Calculated properties

Within HSE03, ScCoIr2B2 (Cccm) (-2% biaxial strain in the (010) plane) is found to have a mean atomic volume of 11.7 Å^3/atom.
KNi2Se2 (No. 139) was studied in mBEEF, where its mean atomic volume equals 20.2 Å^3/atom. In the lab, it shows a volume of 20.49 Å³/atom (300 K, diffraction).
InGeGaTe3 (No. 107) (+2% (100) biaxial strain) was studied in DFT-HSE06, where its mean atomic volume equals 28.6 Å^3/atom.
Within SevenNet-0 (machine-learned potential), MgZnSn2P3Sb (No. 1) is found to have a mean atomic volume of 26.4 Å^3/atom.
CdZn4S4Te (No. 160) was studied in PET-MAD-S 1.6+D3(BJ) (machine-learned potential), where its mean atomic volume equals 22.0 Å^3/atom.
Within HSEsol, Ca2MgPd2 (No. 71) (+1.6% (001) biaxial strain) is found to have a mean atomic volume of 22.7 Å^3/atom.
Sc2NbVSi2 (No. 115) was studied in r2SCAN+D3(BJ), where its mean atomic volume equals 17.3 Å^3/atom.
Sc2Co2MnCuGe4 (No. 21) was studied in MACE-MPA-0 (machine-learned potential), where its mean atomic volume equals 15.4 Å^3/atom.
TiTaAl (No. 194) was studied in PET-MAD-S 1.6 (machine-learned potential), where its mean atomic volume equals 16.6 Å^3/atom.
silicon tetrafluoride (SiF4) (No. 217) (pressure: 4 GPa) was studied in r2SCAN+D3(BJ) (remark: doubtful), where its mean atomic volume equals 12.3 Å^3/atom. Experiment gives SiF4 (I-43m) at ambient pressure a volume of 15.83 Å³/atom (diffraction).
Within rVV10, CdGe2I6 (C2/m) is found to have a mean atomic volume of 36.7 Å^3/atom.
δ′-dititanium nitride (+2% (001) biaxial strain) was studied in GFN1-xTB (tight binding), where its mean atomic volume equals 12.4 Å^3/atom. When unstrained Ti2N (I41/amd) is measured, the volume is 12.58 Å³/atom (diffraction).
Within PET-OMat-S (machine-learned potential), vanadium diantimonide (VSb2) (No. 140) (-2% (110) biaxial strain) is found to have a mean atomic volume of 19.8 Å^3/atom. When unstrained VSb2 (I4/mcm) is measured, the volume is 20.18 Å³/atom (293 K, diffraction).
KC (No. 71) was studied in WC, where its mean atomic volume equals 25.6 Å^3/atom. Experiment gives KC (C2/m) a volume of 32.07 Å³/atom (diffraction).
Within PET-MAD-S 1.6 (machine-learned potential), MgZn2SSe2 (Immm) is found to have a mean atomic volume of 18.5 Å^3/atom.
Within DFT-r2SCAN, Ba2NiZnAs2 (No. 187) is found to have a mean atomic volume of 25.4 Å^3/atom.
Within rev-vdW-DF2, CeLiGe (P63/mmc) is found to have a mean atomic volume of 21.0 Å^3/atom.
Mg2Cd3S5 (No. 44) (+2% (100) biaxial strain) was studied in DFT-r2SCAN, where its mean atomic volume equals 24.8 Å^3/atom.
La2PtAl (No. 38) was studied in PET-MAD-S 1.6 (machine-learned potential), where its mean atomic volume equals 27.0 Å^3/atom.
BaZn3In (No. 107) was studied in DFT-HSE06, where its mean atomic volume equals 24.7 Å^3/atom.
Within r2SCAN+rVV10, Sc3SiC (Pm-3m) is found to have a mean atomic volume of 17.1 Å^3/atom.
Ca2LaNbO6 (I4/m) was studied in DFT-r2SCAN, where its mean atomic volume equals 14.5 Å^3/atom.
Within DFT-PBEsol, SrCoF6 (No. 166) (+1.5% uniaxial deformation along [1-100]) (remark: doubtful) is found to have a mean atomic volume of 12.1 Å^3/atom.
Within DFT-r2SCAN, SrFeIrP2 (No. 119) is found to have a mean atomic volume of 17.7 Å^3/atom.